{"compound": "2H-TaSe2", "space_group": "P63/mmc", "system": "Ru substituting for Ta, 1 in 8", "method": "TASK", "density of states within about 0.4 eV of the Fermi level [states/eV per atom]": 0.353, "spin polarisation near the Fermi level [%]": 3.00, "net spin moment of the cell [μB]": 0.910, "largest spin moment on one atom [μB]": 0.267}
{"compound": "Ag4SSe", "space_group": "No. 99", "system": "substitutional lead on the silver site, 1 out of 16", "method": "r2SCAN meta-GGA", "substitution energy [eV]": 0.49}
{"compound": "wurtz-stannite Cu2CdSiS4", "system": "substitutional arsenic on the sulfur site (site 1 of 3), 1 out of 16", "method": "HSE06 hybrid DFT", "theoretical widest gap near the Fermi level [eV]": 1.314, "theoretical gap between filled and empty levels [eV]": 0.632, "net spin moment of the cell [μB]": 1, "largest spin moment on one atom [μB]": 0.216, "lab value": "undoped Cu2CdSiS4 (wurtz-stannite, Pmn21): band gap 2.45 eV (300 K, indirect)"}
{"compound": "Al6As5Sb", "space_group": "No. 25", "system": "substitutional zinc on the aluminum site (site 1 of 4), 1 out of 12", "method": "r²SCAN+rVV10", "substitution energy [eV]": 1.11}
{"compound": "TaNiSi", "space_group": "No. 166", "method": "MACE-MPA-0 (machine-learned potential)", "shear modulus (Hill average) [GPa]": 26.63, "Young's modulus (Hill average) [GPa]": 75.96, "elastic constant C11 [GPa]": 187.4, "elastic constant C12 [GPa]": 144.5, "elastic constant C13 [GPa]": 168.9, "elastic constant C33 [GPa]": 261.5}
{"compound": "NaLi4NBr2(11-20) surface", "space_group": "No. 166", "system": "slab thickness = 5.7 Å", "method": "HSE06 hybrid DFT", "mean distance to the nearest neighbour [Å]": 2.189, "distance between the film's outermost nuclei [Å]": 5.141, "shortest distance between two atoms [Å]": 1.833}
{"compound": "Ga2NP", "system": "(110) film, about 9 Å thick (on the ordered crystal's own axes), with Sb for the outermost P", "method": "DFT-LDA", "ionization potential [eV]": 5.44}
{"compound": "2H-silver aluminium oxide", "system": "substitutional phosphorus on the oxygen site, 1 out of 16", "method": "GGA-PBEsol", "substitution energy [eV]": 6.07}
{"compound": "cadmium monoxide", "space_group": "No. 223", "method": "N12", "volume [Å³ per atom]": 20.0, "lab value": "CdO (Fm-3m): volume 12.94 Å³/atom (diffraction)"}
{"compound": "HfPtSi", "space_group": "Pnma", "system": "Sn substituting for Si, 1 in 8", "method": "PET-OMat-S (machine-learned potential)", "substitution energy [eV]": 1.80}
{"compound": "Pd3Sn", "space_group": "I4/mmm", "system": "neutral Sn vacancy, 32-atom cell, Pd-rich", "method": "PET-OMAD-S (machine-learned potential)", "formation energy [eV]": 1.21}
{"compound": "SnSiGe2", "space_group": "No. 115", "system": "substitutional lead on the silicon site (site 1 of 2), 1 out of 8", "method": "vdW-DF3-opt2", "theoretical gap between filled and empty levels [eV]": 0.000}
{"compound": "Fe2Co3Ni2(1 0 0) surface", "space_group": "No. 12", "system": "slab thickness = 11.5 Å", "method": "GGA-PBEsol", "surface energy [J/m²]": 2.93}
{"compound": "delafossite YCuO2(10-10) surface", "space_group": "No. 166", "system": "slab thickness = 7.1 Å", "method": "r2SCAN meta-GGA", "remark": "doubtful: it includes the strain energy of another functional's geometry", "surface energy [J/m²]": 2.15}
{"compound": "cuprous nitride", "space_group": "No. 221", "method": "optB86b-vdW", "theoretical gap between filled and empty levels [eV]": 0.179}
{"compound": "palladium(IV) fluoride", "space_group": "No. 64", "method": "HSE06+D3(BJ)", "remark": "doubtful", "theoretical smallest direct gap [eV]": 0.923}
{"compound": "PdAgF4", "space_group": "C2/m", "system": "(100) surface, 7.1 Å film", "method": "GGA-PBEsol", "theoretical band gap [eV]": 0.00}
{"compound": "ZrSnS4", "space_group": "No. 15", "method": "DFT-LDA", "hole mass (harmonic mean over directions) [m_e]": 0.992}
{"compound": "Ti4CuBi2(1 0 1) surface", "space_group": "No. 140", "system": "slab thickness = 8.7 Å", "method": "HSE06 hybrid DFT", "work function [eV]": 3.78}
{"compound": "Zr8Ga4BC3", "space_group": "No. 166", "method": "PET-OMAD-S (machine-learned potential)", "elastic Debye temperature [K]": 428.6}
{"compound": "Y2PtIn", "space_group": "P4/mmm", "system": "(110) surface, 7.5 Å film", "method": "HISS", "remark": "doubtful: it includes the strain energy of another functional's geometry", "surface energy [J/m²]": 1.06}
{"compound": "Sn4TeS7", "system": "sheet", "method": "GGA-PBEsol", "remark": "doubtful", "electron affinity [eV]": 5.45}
{"compound": "Sr2AsCl", "space_group": "R-3m", "method": "HISS", "theoretical smallest direct gap [eV]": 2.247}
{"compound": "Cs2PbF2Cl2", "space_group": "I4/mmm", "system": "(100) surface, 9.7 Å film", "method": "GGA-PBEsol", "electron affinity [eV]": 1.53}
{"compound": "Sc6Sn2Si(10-10) surface", "space_group": "No. 189", "system": "slab thickness = 6.6 Å", "method": "r2SCAN meta-GGA", "density of states within about 0.2 eV of the Fermi level [states/eV per atom]": 1.442}
{"compound": "Ta6Nb(10-11) surface", "space_group": "No. 148", "system": "slab thickness = 8.2 Å", "method": "HSE12s", "density of states within about 0.2 eV of the Fermi level [states/eV per atom]": 0.991}
{"compound": "rock-salt ScP", "space_group": "Fm-3m", "system": "neutral P vacancy, 32-atom cell", "method": "r2SCAN meta-GGA", "mean outward shift of the defect site's first shell of neighbours [Å]": 0.066, "largest shift of a host atom [Å]": 0.066}
{"compound": "V3W2Al", "space_group": "No. 123", "method": "PET-OMat-S (machine-learned potential)", "formation energy [eV per atom]": -0.12}
{"compound": "palladium(II) metaarsenate(11-20) surface", "space_group": "No. 162", "system": "slab thickness = 9.8 Å", "method": "GGA-PBEsol", "electron affinity [eV]": 6.39}
{"compound": "Ag2HgGeS3Te", "space_group": "No. 8", "method": "r2SCAN meta-GGA", "remark": "doubtful: the gap is so narrow that the bands may be inverted", "mean electron effective mass [electron masses]": 0.09}
{"compound": "Co2AgCu2Al5", "space_group": "No. 8", "system": "neutral aluminum vacancy (6-fold site), periodic cell with 30 atoms", "method": "r2SCAN meta-GGA", "mean outward shift of the defect site's first shell of neighbours [Å]": 0.015, "largest shift of a host atom [Å]": 0.170}
{"compound": "HfSn3S6Se2", "space_group": "No. 6", "system": "neutral tin vacancy (next to 6 S), 24-atom simulation cell, with respect to the elemental phases", "method": "HSE06+D3(BJ)", "remark": "doubtful: it includes the strain energy of another functional's geometry", "formation energy [eV]": 4.02}